{"compound": "Co2Si", "space_group": "Pnma", "method": "DFT-r2SCAN", "lattice constant a [Å]": 4.850, "lattice constant b [Å]": 3.703, "lattice constant c [Å]": 6.961, "observed": "a = 4.906, b = 3.729, c = 7.09 Å (powder, Guinier X-ray diffraction, on the paper's own axes)"}
{"compound": "β-SrCN2", "method": "revPBE+D3", "volume [Å³/atom]": 18, "observed": "volume 17.12 Å³/atom (293 K, diffraction)"}
{"compound": "CrB-type NiB", "method": "DFT-PBE", "lattice constant a [Å]": 2.950, "lattice constant b [Å]": 7.366, "lattice constant c [Å]": 2.983, "observed": "a = 2.925, b = 7.396, c = 2.966 Å (diffraction, on the paper's own axes)"}
{"compound": "zircon-type LuPO4", "space_group": "I41/amd, #141", "method": "DFT-PBE", "volume [Å³/atom]": 12, "observed": "volume 11.45 Å³/atom (diffraction)"}